{"compound": "InGaAs2", "space_group": "P-4m2", "system": "on the lattice of InGaSb2", "experiment": "unstrained Ga0.5In0.5As (alloy, F-43m): band gap 0.81 eV", "method": "r²SCAN+rVV10", "theoretical bandgap [eV]": 0.0}
{"compound": "rock-salt HfN", "experiment": "formation enthalpy -88.24 kcal/mol (cubic)", "method": "optB88-vdW", "formation enthalpy [eV atom⁻¹]": -2.1}
{"compound": "rhombohedral CrF12HfZr2", "space_group": "R-3m, #166", "method": "PET-OMat-S (machine-learned potential)", "remark": "without LO-TO splitting", "top zone-centre optical mode [cm-1]": 566}
{"compound": "monoclinic PdS6Sb2", "space_group": "C2/m, #12", "method": "LDA", "mean atomic volume [A^3/atom]": 20}
{"compound": "rhombohedral O3Te", "space_group": "R-3c, #167", "system": "(0001) biaxial strain, ε = -4.5%", "experiment": "unstrained O3Te (R-3c): band gap 3.1 eV (reanalysis of a published diffuse reflectance spectrum)", "method": "HSE06@PBE", "theoretical bandgap [eV]": 2.7}
{"compound": "Cs2ClBr", "space_group": "P4/mmm", "system": "-1.5% biaxial strain in the (001) plane", "method": "r²SCAN", "CBM effective mass [mₑ]": 0.47}
{"compound": "trigonal Ca3Co2P4Pt2", "space_group": "P-3m1, #164", "method": "PBE", "net spin moment [μ_B/atom]": 0.0}
{"compound": "tetragonal PtRhW6", "space_group": "P4/mmm, #123", "system": "(001) biaxial strain, ε = +2%", "method": "MACE-MPA-0 (machine-learned potential)", "ΔE vs. the undeformed cell [meV per atom]": 7.487, "direction-averaged in-plane stress σ_ip (positive for tension) [GPa]": 3.482}
{"compound": "Mg2Pb", "space_group": "Fm-3m", "system": "at 4 GPa", "method": "HSE06", "theoretical bandgap [eV]": 0.3}
{"compound": "BiScSeTe2", "system": "isolated sheet, uniaxial Δa/a_0 = +4.8% at fixed transverse dimensions, with a the shortest lattice vector", "method": "r²SCAN", "theoretical E_g^dir [eV]": 1.098}
{"compound": "α-Cl2Mg", "space_group": "R-3m, #166", "experiment": "volume 21.88 Å³/atom (diffraction)", "method": "MACE-MPA-0+D3(BJ) (machine-learned potential)", "mean atomic volume [A^3/atom]": 22}
{"compound": "monoclinic Bi3Ga2In2Sb", "space_group": "Pm, #6", "system": "(001) biaxial strain, ε = -1.2%", "method": "MACE-MPA-0 (machine-learned potential)", "ΔE vs. the undeformed cell [meV per atom]": 0.713, "direction-averaged in-plane stress σ_ip (positive for tension) [GPa]": -0.316}
{"compound": "cubic AuMnSi", "space_group": "F-43m, #216", "method": "r²SCAN", "net spin moment [μ_B/atom]": 1.4}
{"compound": "La3AgSiS7", "space_group": "P63", "system": "-2.25% uniaxial strain along [0001], other dimensions held", "method": "HSE06", "theoretical bandgap [eV]": 2.8}
{"compound": "tetragonal ordered In0.6Ga0.4As", "space_group": "I-4m2, #119", "system": "(100) in-plane biaxial strain of -1.5%, no out-of-plane cell relaxation", "method": "GFN1-xTB (tight binding)", "ΔE vs. the undeformed cell [meV per atom]": 4.869, "direction-averaged in-plane stress σ_ip (positive for tension) [GPa]": -2.087}
{"compound": "LaPbAlTiO6", "space_group": "P4/nmm", "method": "PBEsol", "remark": "doubtful", "CBM effective mass [mₑ]": 0.59}